Calculated properties

Task: estimate the DFT-PBEsol result for Ga3Al3N5P (Cm).
Answer: V/N 12.3 Å^3/atom

Q: What does DFT-PBE give for ScMnPt (Amm2)?
A: The V/N is 17.8 Å^3/atom.

Task: estimate the DFT-PBEsol result for CoNiGeSi (Pmn21).
Answer: V/N 12.2 Å^3/atom

Q: What does DFT-PBE give for ordered Ta2.5Nb0.5CN2 (Cm)?
A: The V/N is 11.8 Å^3/atom.

Task: estimate the r2SCAN+D3(BJ) result for 2H-MoSSe (under an applied pressure of 1 GPa).
Answer: V/N 18.7 Å^3/atom

Task: estimate the DFT-PBEsol result for ThRh2 (P63/mmc) (under an applied pressure of 1.5 GPa).
Answer: V/N 18.2 Å^3/atom
In the lab, ThRh2 (P63/mmc) at ambient pressure shows a volume of 18.09 Å³/atom (diffraction).

Q: What does DFT (LDA) give for NbN (Fm-3m)?
A: The V/N is 10.2 Å^3/atom.
When NbN (Fm-3m) is measured, the volume is 10.50 Å³/atom (diffraction).

Q: What does DFT (LDA) give for ordered Ta0.5Nb0.5Co3 (P4/mmm) (uniaxial strain ∥ [100]: +2%)?
A: The V/N is 11.3 Å^3/atom.

Task: estimate the PET-OMAD-S (machine-learned potential) result for VNbCP (R3m).
Answer: V/N 12.3 Å^3/atom

Task: estimate the revPBE result for PbBi2Te4 (I-4m2) (under an applied pressure of 3 GPa).
Answer: V/N 35.5 Å^3/atom

Q: What does DFT-PBEsol give for YNbO4 (P21/c)?
A: The V/N is 13.0 Å^3/atom.
Experiment gives YNbO4 (C2/c) a volume of 12.36 Å³/atom (diffraction).

Q: What does DFT (r2SCAN) give for wolframite NiWO4 (spin-unpolarized)?
A: The V/N is 10.3 Å^3/atom.
When NiWO4 (P2/c) is measured, the volume is 10.65 Å³/atom (diffraction).

Q: What does non-SCC DFTB (tight binding) give for SiO2 (I41/amd)?
A: The V/N is 8.2 Å^3/atom.
In the lab, SiO2 (P3221) shows a volume of 12.57 Å³/atom (diffraction).

Task: estimate the DFT (r2SCAN) result for In6GaNAs6 (R3m).
Answer: V/N 26.1 Å^3/atom

Q: What does DFT (LDA) give for Ag2ZnGeS4 (I-4) (ε_biax = -0.75% in the (001) plane)?
A: The V/N is 20.1 Å^3/atom.

Task: estimate the MACE-MPA-0 (machine-learned potential) result for RbKPtI6 (F-43m) (+1.5% uniaxial strain along [111]).
Answer: V/N 42.5 Å^3/atom

Q: What does PET-OMat-S (machine-learned potential) give for TiWAl2 (P4/mmm)?
A: The V/N is 15.8 Å^3/atom.

Q: What does DFT-PBEsol give for cubic SrVO3 (spin-unpolarized)?
A: The V/N is 11.1 Å^3/atom.
Experimentally, SrVO3 (Pm-3m) has a volume of 11.35 Å³/atom (diffraction).

Task: estimate the DFT-PBE result for Na5MnO4 (Pmn21) (AFM, alternating (001) planes).
Answer: V/N 13.9 Å^3/atom

Task: estimate the Tersoff (force field) result for ordered Si0.5Ge0.5 (Imm2) (ε_biax = -0.5% in the (010) plane).
Answer: V/N 21.1 Å^3/atom

Task: estimate the MACE-MPA-0 (machine-learned potential) result for Sb2Sn2O7 (Fd-3m).
Answer: V/N 13.6 Å^3/atom

Task: estimate the DFT (r2SCAN) result for CaBAs (C2/m).
Answer: V/N 21.5 Å^3/atom

Task: estimate the PET-MAD-S 1.6 (machine-learned potential) result for ordered Cd0.25Zn0.75S (P3m1).
Answer: V/N 20.9 Å^3/atom

Task: estimate the DFT-PBEsol result for MgLuIn3Al3 (P-4m2).
Answer: V/N 20.5 Å^3/atom

Task: estimate the DFT-PBEsol result for Ni2PtPd (C2/m) (ε_biax = -1% in the (001) plane).
Answer: V/N 12.7 Å^3/atom

Q: What does DFT (r2SCAN) give for Ag2PdSn (Pm)?
A: The V/N is 17.8 Å^3/atom.

Task: estimate the DFT-PBE result for WAsBi (Pmn21).
Answer: V/N 22.9 Å^3/atom

Q: What does DFT-PBEsol give for TiMo4Cr3N8 (P3m1)?
A: The V/N is 9.1 Å^3/atom.

Q: What does PW91 give for CrSi2 (Fm-3m)?
A: The V/N is 15.7 Å^3/atom.
Experimentally, CrSi2 (P6422) has a volume of 12.02 Å³/atom (diffraction).

Task: estimate the DFT-PBEsol result for rock-salt InN (Fm-3m).
Answer: V/N 12.6 Å^3/atom
Experimentally, InN (P63mc) has a volume of 15.39 Å³/atom (diffraction).

Task: estimate the DFT (LDA) result for TiSiC2 (P63mc) (under an applied pressure of 8 GPa).
Answer: V/N 10.9 Å^3/atom

Task: estimate the DFT-PBE result for BaSrZrNbO6 (P4mm) (ε_biax = -2.4% in the (100) plane).
Answer: V/N 13.8 Å^3/atom